First-principles data

We ran PBE+D3(BJ) on WSSe (P-3m1, trigonal) and found that its energy relative to the P3m1 order is 2.187 meV/atom.

When Ge<sub>2</sub>Bi<sub>2</sub>SeTe<sub>4</sub> (Cm, monoclinic) (+2% (001) biaxial strain) is calculated with DFT (PBEsol), the lattice constant a is 13.71 Å, the lattice constant b is 6.162 Å, the lattice constant c is 9.425 Å, the density is 6.783 g/cm³, the mean distance to the nearest neighbour is 2.826 Å and the shortest distance from Se to its first shell of neighbours is 2.819 Å.

We ran r2SCAN+rVV10 on ZrN (P-6m2) (remark: doubtful: it includes the strain energy of another functional's geometry) and found that its formation energy is -1.7 eV/atom. As measured, ZrN (Fm-3m) has a formation enthalpy of -87 kcal/mol, or -1.89 eV/atom (298 K).

When Mn3AuZn4 (Cmmm) is calculated with LAK, the density of states within about 0.2 eV of the Fermi level is 0.529 states/eV per atom, the spin polarisation near the Fermi level is -37.60 % and the largest spin moment on one atom is 3.720 μB.

We ran rev-vdW-DF2 on Cu<sub>2</sub>ZnSnS<sub>4</sub> (P4mm, tetragonal) and found that its volume is 21 Å³/atom. In the lab, Cu2ZnSnS4 (I-4) shows a volume of 20.02 Å³/atom (293 K, diffraction).

We ran DFT (PBE) on BiSbS3 (Cc) and found that its volume is 29 Å³/atom.

When V2AsPO8 (I-4) is calculated with LDA+U (remark: doubtful), the electron effective mass is 3.22 m_e.

We ran DFT (PBE) on Na<sub>5</sub>LiF<sub>6</sub> (C2/m, monoclinic) (-1.5% uniaxial deformation along [100]) (remark: doubtful) and found that its hole mass (harmonic mean over directions) is 2.598 m_e.

We ran r2SCAN+rVV10 on MgNi<sub>2</sub>O<sub>4</sub> (Fd-3m, cubic) and found that its magnetic moment is 0.3 μB/atom.

When Cs<sub>2</sub>SnPbBr<sub>3</sub>Cl<sub>3</sub> (Pmmm, orthorhombic) is calculated with MACE-MPA-0 (machine-learned potential), the volume is 40 Å³/atom.

When HfZrSe<sub>4</sub> (P-4m2, tetragonal) (P = 3 GPa) is calculated with HSE06@PBE, the calculated band gap is 0.8 eV.

We ran DFT-LDA on an ultrathin sheet of GeS (under an in-plane biaxial strain of -1.2%) and found that its hole mass (harmonic mean over directions) is 0.582 m_e.

We ran MACE-MPA-0 (machine-learned potential) on Rb<sub>5</sub>Cl<sub>4</sub>I (P4/mmm, tetragonal) (P = 1.5 GPa) and found that its lowest optical phonon at the zone centre (negative if imaginary) is -56.22 cm⁻¹.

When rhombohedral Ba<sub>2</sub>BiTaO<sub>6</sub> (+1% uniaxial deformation along [0001]) is calculated with PBE0@PBE, the calculated smallest direct gap is 4.435 eV. In experiments on Ba2BiTaO6 (R-3), the band gap is 3.2 eV (film, 40 nm, optical absorption).

We ran MS2 on Ge<sub>3</sub>C (P-4m2, tetragonal) and found that its formation energy is 0.5 eV/atom.

We ran r2SCAN meta-GGA on MoGe (P213) and found that its density of states within about 0.2 eV of the Fermi level is 0.700 states/eV per atom.